formula; space group; case; measured; method; remark; highest Γ-point phonon frequency [cm-1]
Al₄As₃Ga₄Sb₅; P3m1; -; -; PET-OMat-S (machine-learned potential); without LO-TO splitting; 348
PbSnO3; Amm2; +2.25% biaxial strain in the (010) plane, other dimensions held; -; PBE; without LO-TO splitting; 556
wurtzite ZnTe; P63mc; -; ZnTe (F-43m): highest zone-centre phonon 176.8 cm⁻¹ (inelastic neutron scattering at room temperature); PET-OMat-S (machine-learned potential); without LO-TO splitting; 171
zinc-blende BiGa; -; -; -; LDA; without LO-TO splitting; 185
ZrMoS5; Pm; -; -; PET-OMAD-S (machine-learned potential); without LO-TO splitting; 413
WC-type NTa; -; ε_biax = -3% in the (0001) plane, all other strains zero; -; PBEsol; without LO-TO splitting; 616
Cd₂S₃SeZn₂; P3m1; -; -; Stillinger-Weber (force field); without LO-TO splitting; 430
CdCl2-type Cl₂Co; R3̄m; +1.6% uniaxial deformation along [112̄0]; -; vdW-DF-cx; without LO-TO splitting; 277